Q: What does LDA give for a neutral nitrogen vacancy defect (next to 3 Si) in ordered Ge0.5Si2.5N4 (I-4) (28 atoms per supercell)?
A: The theoretical largest gap near E_F is 1.331 eV and the theoretical energy separation between the highest filled and lowest empty states is 0.000 eV.

Q: What does HSE06@PBE give for a neutral oxygen vacancy defect (4-fold site) in M'-YTaO4 (24 atoms per supercell)?
A: The theoretical largest gap near E_F is 3.117 eV and the theoretical energy separation between the highest filled and lowest empty states is 2.133 eV.
When undoped YTaO4 (P2/c) is measured, the band gap is 5.1 eV (powder, absorption edge and luminescence excitation).

Q: What does PBEsol give for substitutional antimony on the silicon site in ordered Si0.75Ge0.25O2 (R-3) (1/6 substitution) (remark: doubtful: the moment doesn't fit the electron count, so bands are partly filled on this k-mesh)?
A: The theoretical largest gap near E_F is 1.385 eV and the theoretical energy separation between the highest filled and lowest empty states is 0.000 eV.

Task: estimate the HSE06@PBE result for CdZnSSe (P3m1).
Answer: theoretical largest gap near E_F 1.512 eV and theoretical energy separation between the highest filled and lowest empty states 1.512 eV
Measurements on Cd0.5Zn0.5S0.5Se0.5 (wurtzite, P63mc) find a band gap of 2.43 eV (film, 300 K, optical transmission).

Task: estimate the r2SCAN result for substitutional cadmium on the arsenic site in erniggliite (Tl2As2SnS6) (1/6 substitution).
Answer: theoretical largest gap near E_F 1.311 eV and theoretical energy separation between the highest filled and lowest empty states 0.000 eV
In experiments on undoped Tl2As2SnS6 (P-3), the band gap is 1.68 eV (powder, diffuse reflectance).

Task: estimate the r2SCAN result for substitutional gallium on the zinc site in MgCd2ZnS4 (P3m1) (1/4 substitution) (remark: doubtful: the moment doesn't fit the electron count, so bands are partly filled on this k-mesh).
Answer: theoretical largest gap near E_F 1.271 eV and theoretical energy separation between the highest filled and lowest empty states 0.000 eV

Task: estimate the r2SCAN result for ScInGa2O6 (R3).
Answer: theoretical largest gap near E_F 3.512 eV and theoretical energy separation between the highest filled and lowest empty states 3.512 eV

Q: What does r2SCAN+rVV10 give for GeSb2Te4 (R3m)?
A: The theoretical largest gap near E_F is 0.212 eV and the theoretical energy separation between the highest filled and lowest empty states is 0.212 eV.

Q: What does LDA give for Si substituting for As (site 4 of 6) in GaAl5As6 (P3m1) (4.17% Si)?
A: The theoretical largest gap near E_F is 0.886 eV and the theoretical energy separation between the highest filled and lowest empty states is 0.000 eV.

Q: What does r2SCAN give for Al6PAs5 (Pm)?
A: The theoretical largest gap near E_F is 1.695 eV and the theoretical energy separation between the highest filled and lowest empty states is 1.695 eV.

Task: estimate the HSE06@PBE result for a neutral chlorine antisite on the bromine site in Mg4AsBr3Cl2 (P31m) (30 atoms per supercell).
Answer: theoretical largest gap near E_F 3.015 eV and theoretical energy separation between the highest filled and lowest empty states 3.015 eV

Q: What does HSE06@PBE give for N substituting for O (site 4 of 5) in LaP3O9 (C2221) (1 in 18)?
A: The theoretical largest gap near E_F is 4.207 eV, the theoretical energy separation between the highest filled and lowest empty states is 2.604 eV and the total spin moment per cell is 1 Bohr magnetons.

Task: estimate the r2SCAN result for a neutral Te vacancy (next to 4 Zn) in CdZn2Te3 (P3m1) (24-atom cell).
Answer: theoretical largest gap near E_F 1.443 eV and theoretical energy separation between the highest filled and lowest empty states 1.443 eV

Q: What does PBEsol+D3(BJ) give for a neutral Ge vacancy in GeSiN2O (Cm) (under -1.5% of biaxial strain in the (001) plane (on the ordered crystal's own axes), 35-atom cell)?
A: The theoretical largest gap near E_F is 2.618 eV and the theoretical energy separation between the highest filled and lowest empty states is 0.323 eV.

Q: What does revPBE give for YLuSi2O7 (C2)?
A: The theoretical largest gap near E_F is 5.038 eV and the theoretical energy separation between the highest filled and lowest empty states is 5.038 eV.

Q: What does HSE06 give for substitutional nitrogen on the oxygen site in Mn3O4 (I41/amd) (1/16 substitution) (remark: not the ground state)?
A: The theoretical largest gap near E_F is 1.486 eV, the theoretical energy separation between the highest filled and lowest empty states is 1.486 eV, the total spin moment per cell is 51 Bohr magnetons and the maximum site-projected spin moment is 4.050 Bohr magnetons.